crystal & space group & case & measured & method & remark & result \\
\hline
(10-10) trigonal HgBi2 surface & P-3m1, no. 164 & thickness t = 7.8 Å & - & r2SCAN+D3(BJ)+SOC & - & γ_surf 0.43 J/m² \\
(11-20) trigonal CdZn2Se2Te surface & P3m1, no. 156 & thickness t = 6.3 Å & - & r2SCAN+rVV10 & - & electron affinity 3.66 eV \\
AgHg2GaS2Se2 & Cm & - & - & DFT (PBEsol) & - & unit cell dimension a 15.04 Å; lattice constant b 4.075 Å; unit-cell edge length c 7.107 Å; ρ 6.740 g cm⁻³; mean NN distance 2.438 Å; ∠(a, c) of the conventional cell 115.0 deg \\
trigonal MgRhGa & P31m, no. 157 & - & - & r2SCAN meta-GGA & - & density of states within about 0.4 eV of the Fermi energy 0.378 states/eV per atom \\
hexagonal Ta2IrAl3 & P63/mmc, no. 194 & - & - & PET-OMat-S (machine-learned potential) & - & formation energy -0.56 eV atom⁻¹ \\
Fe2Al & - & (0001)-oriented slab, ~10 Å thick ({111} of the parent cubic lattice) & - & DFT (PBEsol) & - & density of states within about 0.2 eV of the Fermi energy 0.557 states/eV per atom; spin polarisation in the vicinity of the Fermi level -16.79 %; largest atomic spin magnetic moment 2.372 μ_B \\
O1-NiO2 & P-3m1, no. 164 & Sb atom occupying a Ni lattice site (Sb_Ni), site fraction 1/9 & - & r2SCAN+D3(BJ) & doubtful & theoretical largest energy gap near the Fermi level 1.216 eV \\
triclinic Ir2Co2PtAl5 & P-1, no. 2 & Si atom occupying an Al lattice site (Si_Al) (next to 6 Al, 3 Co, 4 Ir and 1 Pt), site fraction 1/15 & - & DFT (PBEsol) & - & density of states within about 0.4 eV of the Fermi energy 0.344 states/eV per atom \\
Co2Hf3Ge4 & C2/m & - & - & DFT-LDA & doubtful: it includes the strain energy of another functional's geometry & formation energy -0.61 eV atom⁻¹ \\
monoclinic K2Sn2S5 & C2/c, no. 15 & - & - & HSE06 hybrid DFT & - & unit cell dimension a 11.18 Å; lattice constant b 7.936 Å; unit-cell edge length c 11.61 Å \\
monoclinic Ga3AlBAs5 & Cm, no. 8 & - & - & mBEEF & doubtful: it includes the strain energy of another functional's geometry & formation energy -0.32 eV atom⁻¹ \\
stishovite (SiO2) & P42/mnm, no. 136 & Au atom occupying a Si lattice site (Au_Si), site fraction 1/16 & undoped SiO2 (P42/mnm): optical gap 8.75 eV (single crystal, 290 K, optical absorption threshold) & DD-r2SCANH & doubtful & theoretical largest energy gap near the Fermi level 3.821 eV \\
(101) tetragonal Hf5CuZn4 surface & P4/mmm, no. 123 & thickness t = 9.5 Å & - & HSEsol & - & density of states within about 0.2 eV of the Fermi energy 0.657 states/eV per atom \\
La2Rh4AgAs3 & P-4m2 & neutral Rh vacancy (site 1 of 3), 30-atom cell & - & HSE06 hybrid DFT & - & density of states within about 0.4 eV of the Fermi energy 0.357 states/eV per atom \\
monoclinic HfZr2N3 & P21/m, no. 11 & - & - & r2SCAN meta-GGA & - & unit cell dimension a 5.613 Å; lattice constant b 3.220 Å; unit-cell edge length c 7.908 Å; ρ 9.363 g cm⁻³; mean NN distance 2.254 Å; ∠(a, c) of the conventional cell 90.15 deg \\
(010) monoclinic MgCu2SiSSe3 surface & Cm, no. 8 & thickness t = 4.0 Å & - & PBEsol+D3 & - & theoretical minimum direct band gap 2.403 eV \\
monoclinic ordered Sn0.25Ge0.75Se2 & C2, no. 5 & - & - & r2SCAN meta-GGA & - & incompressibility 18 GPa \\
(100) monoclinic FePdNi4 surface & C2/m, no. 12 & thickness t = 7.5 Å & - & HSE06 hybrid DFT & - & theoretical bandgap 0.00 eV \\
tetragonal Sr2MgAu4Ge3 & P-4m2, no. 115 & - & - & r2SCAN+rVV10 & - & density of states within about 0.4 eV of the Fermi energy 0.381 states/eV per atom \\
hexagonal Ca3Bi2Sb & P63/mcm, no. 193 & - & - & r2SCAN+D3(BJ)-ATM & - & theoretical electronic gap between occupied and empty levels 0.000 eV \\
trigonal Nb6SnS8 & P-3, no. 147 & Cl atom occupying a S lattice site (Cl_S) (4-fold site), site fraction 1/24 & - & HSE03 & - & density of states within about 0.4 eV of the Fermi energy 0.174 states/eV per atom \\
(101) rutile VO2 surface & P42/mnm, no. 136 & thickness t = 7.2 Å & - & MACE-MPA-0 (machine-learned potential) & - & γ_surf 0.94 J/m² \\
orthorhombic CaCuIn2 & Cmcm, no. 63 & Sr atom occupying a Ca lattice site (Sr_Ca), site fraction 1/8 & - & r2SCAN meta-GGA & - & density of states within about 0.4 eV of the Fermi energy 0.315 states/eV per atom \\
monoclinic ordered Sc2Se2Te0.5S0.5 & C2/m, no. 12 & - & - & rev-vdW-DF2 & - & average volume per atom 24.5 Å^3/atom \\